DFT results

crystal; symmetry; system; expt.; method; magnetic moment per atom [μB per atom]
Heusler MnCo2Si; Fm-3m; -2% biaxial strain in the (111) plane; unstrained MnCo2Si (L2_1 Heusler, Fm-3m): saturation moment per atom = 1.25 μB; GGA-PBEsol; 1.25
CrIr3; Pm-3m, No. 221; -; -; LAK; 0.32
Fe2Rh5Pt; I4/mmm, No. 139; biaxially strained by +1.5% in the (001) plane; -; GGA-PBEsol; 0.95
Mn2CoGe; P4/mmm, No. 123; biaxially strained by -3% in the (001) plane; unstrained Mn2CoGe (F-43m): saturation moment per atom = 0.7475 μB (polycrystal, 5 K, SQUID); GGA-PBEsol; 1.17
CdMnSe2; Cm, No. 8; biaxially strained by -1.6% in the (001) plane; -; r²SCAN; 0.00
VZn3; P63/mmc, No. 194; in the VAu3 lattice; -; GGA-PBEsol; 0.00
MnRhPtNi; Pmmm; -; -; DFT-LDA; 0.92
CsOsF6; R-3m, No. 166; ε_[1-100] = +0.5%, uniaxial; -; OFR2; 0.38